DFT results

Compound, Symmetry, System, Method, Remark, Result, experiment
VCoSi, R-3m, "(11-20) surface, 7.5 Å film", DFT-PBEsol, -, largest local magnetic moment (spin contribution) 1.612 Bohr magnetons, -
K2NiPbN6O12, Fm-3, -, DFT (LDA), -, largest local magnetic moment (spin contribution) 1.287 Bohr magnetons, -
V₃Ba₂O₉, P2₁, -, DFT (LDA), -, largest local magnetic moment (spin contribution) 0.877 Bohr magnetons, -
CoZn₂MgF₈, P1̄, -, DFT (LDA), -, largest local magnetic moment (spin contribution) 2.603 Bohr magnetons, -
CuSrNaF₆, P312, -, PBEsol+D3(BJ), -, largest local magnetic moment (spin contribution) 1.112 Bohr magnetons, -
ilmenite nickel titanate, -, -, TASK, not the ground state, largest local magnetic moment (spin contribution) 1.671 Bohr magnetons, "ordered moment 2.25 μB (powder, for Ni, neutron diffraction)"
(001)-oriented TiRbSe₂ surface, C2/c, 8.3 Å film, HSE03, -, largest local magnetic moment (spin contribution) 0.854 Bohr magnetons, -
(001)-oriented CrInO₃ surface, Pnma, 10.3 Å film, LDA+U, not the ground state, largest local magnetic moment (spin contribution) 2.846 Bohr magnetons, -
KInW2O8, P-3m1, "neutral H interstitial, 36-atom cell", DFT-HSE06, doubtful: two programs disagree under PBEsol, largest local magnetic moment (spin contribution) 0.384 Bohr magnetons, -
nickel dicyanamide, P4₂/mnm, -, DFT-r2SCAN, -, largest local magnetic moment (spin contribution) 1.686 Bohr magnetons, "NiC4N6 (Pnnm): ordered moment 2.21 μB (for Ni, neutron powder diffraction)"
La2CoPtO6, P21/c, -, N12, -, largest local magnetic moment (spin contribution) 2.325 Bohr magnetons, "ordered moment 2.8 μB (monoclinic double perovskite, for Co, 12 K, neutron powder diffraction)"
(100)-oriented perovskite VGdO₃ surface, -, 11.2 Å film, DFT-r2SCAN, not the ground state, largest local magnetic moment (spin contribution) 6.780 Bohr magnetons, -
Mg₂BaS₃, Immm, "neutral vacant barium site, 30-atom cell", DFT (LDA), -, largest local magnetic moment (spin contribution) 0.000 Bohr magnetons, -
Ni₃CdCs₄F₁₂, R3̄m, -, r2SCAN+rVV10, -, largest local magnetic moment (spin contribution) 1.744 Bohr magnetons, -
NiWO4, P2/c, "(110) surface, 3.5 Å film", DFT-PBEsol, not the ground state, largest local magnetic moment (spin contribution) 1.443 Bohr magnetons, -
CoTl₃Cl₅, I4/mcm, -, r2SCAN+rVV10, -, largest local magnetic moment (spin contribution) 2.531 Bohr magnetons, -
monoclinic aluminum niobate, -, "hafnium replacing aluminum, 25% Hf", DFT-r2SCAN, doubtful: the result may have an error that comes from the set-up or the analysis, largest local magnetic moment (spin contribution) 0.354 Bohr magnetons, -
alumina, Pbcn, "molybdenum replacing aluminum, 6.25% Mo", DFT-HSE06, "doubtful: differences from other cells or methods may come from unequal k-meshes, smearings or other settings", largest local magnetic moment (spin contribution) 1.838 Bohr magnetons, -
(010)-oriented M-gadolinium niobate surface, -, 16.5 Å film, DFT-r2SCAN, -, largest local magnetic moment (spin contribution) 6.934 Bohr magnetons, -
ZnMnIn₂F₆, Fm3̄m, -, DFT-PBEsol, -, largest local magnetic moment (spin contribution) 4.326 Bohr magnetons, -
CdCrO₆I, P312, -, DFT-r2SCAN, not the ground state, largest local magnetic moment (spin contribution) 2.509 Bohr magnetons, -
VSnS4, P2/c, -, HISS, -, largest local magnetic moment (spin contribution) 1.101 Bohr magnetons, -
Pt₂VSSe₅, -, 2D sheet, DFT-PBEsol, -, largest local magnetic moment (spin contribution) 1.013 Bohr magnetons, -
Pd₂FeO₆, -, 2D sheet, PBEsol+SOC, -, largest local magnetic moment (spin contribution) 1.803 Bohr magnetons; largest orbital moment magnitude on any atom 0.086 Bohr magnetons, -
CeCuOTe, P4/nmm, -, HSEsol, -, largest local magnetic moment (spin contribution) 0.915 Bohr magnetons, -
TiTl₂LiCl₆, -, "(101̄0) thin film, about 12 Å thick (on the ordered crystal's own axes), with I for the outermost Cl", DFT-PBEsol, -, largest local magnetic moment (spin contribution) 0.805 Bohr magnetons, -
vanadium diselenide, R3m, "2D sheet, 1 layer", HISS, -, largest local magnetic moment (spin contribution) 1.266 Bohr magnetons, -
Sc2MnNiO6, P21/c, "(010) surface, 10.7 Å film", r2SCAN+rVV10, not the ground state, largest local magnetic moment (spin contribution) 2.655 Bohr magnetons, -
(100)-oriented NiPdFe₂ surface, I4/mmm, 9.0 Å film, HSEsol, -, largest local magnetic moment (spin contribution) 3.413 Bohr magnetons, -
cubic perovskite strontium metasilicate, -, "niobium replacing silicon, 12.5% Nb", DFT-r2SCAN, doubtful, largest local magnetic moment (spin contribution) 0.558 Bohr magnetons, -
(010)-oriented VTiO₄ surface, Imm2, 5.6 Å film, DFT-HSE06, -, largest local magnetic moment (spin contribution) 0.847 Bohr magnetons, -
InAlPAs, Pmm2, "neutral Al vacancy (next to 4 As), 32-atom cell", WC, -, largest local magnetic moment (spin contribution) 0.268 Bohr magnetons, -